BEEF-vdW gives BrClI2Sr2 in Cm a cell volume per atom of 44 Å³ per atom.

WC gives TiNb2N3 in P63mc a DOS within ~0.4 eV of EF of 0.599 states/eV per atom.

DD-RSH-CAM gives Ba2CdTeO6 in R-3 (+2.4% biaxial strain in the (0001) plane) a calculated E_gap of 4.0 eV. Experimentally, unstrained Ba2CdTeO6 (I4/m) has a band gap of 3.3 eV (powder, diffuse reflectance).

GGA-PBEsol predicts that Mg2ScSn in P4/mmm (P = 6 GPa) (remark: without LO-TO splitting) has a top zone-centre optical mode of 308 cm-1.

HSE predicts that NiRh2Sb in I4/mmm has a magnetization M of 0.4 μB/atom.

r²SCAN gives CaCd2Cs2Se4 in C2/m (-3% biaxial strain in (010), no Poisson relaxation) an average nearest-neighbor distance of 2.867 Å, a shortest Cd–neighbor distance in the first coordination shell of 2.564 Å and a d_max from Cd to its first coordination shell of 2.754 Å.

MACE-MPA-0 (machine-learned potential) predicts that AgGaTe2 in I-42d (-2.25% uniaxial strain along [110]) has a cell volume per atom of 32 Å³ per atom. In experiments on unstrained AgGaTe2 (I-42d), the volume is 29.51 Å³/atom (diffraction).

GGA-PBEsol gives K2Na2Te4Ti in C222 a cell volume per atom of 39 Å³ per atom.

MACE-MPA-0 (machine-learned potential) gives CsCl-type CoZr (remark: not the ground state) a cell volume per atom of 16 Å³ per atom. In the lab, it shows a volume of 16.09 Å³/atom (diffraction).

r²SCAN predicts that AlAsSZn in R3m (+3% biaxial strain in (10-10), no Poisson relaxation) has a calculated E_gap of 1.5 eV.

GGA-PBEsol predicts that CuGaC4N4 in P-43m (+1.5% uniaxial strain along [111]) has a low-frequency dielectric constant of 3.

GGA-PBEsol predicts that TaW5 in Cmmm (remark: without LO-TO splitting) has a top zone-centre optical mode of 219 cm-1.

RPA@r²SCAN predicts that NiPdAg4 in Pmmm has a formation energy per atom of 0.1 eV/atom.

GGA-PBEsol predicts that K2ScInO4 in P2/m has an electron band mass of 0.36 m0.

MACE-MPA-0 (machine-learned potential) gives Al3Ga5N7Sb in P3m1 a formation energy per atom of -0.6 eV/atom.

MACE-MPA-0 (machine-learned potential) predicts that Ag2S2Se2SiZn in Fmm2 has a formation energy per atom of -0.4 eV/atom.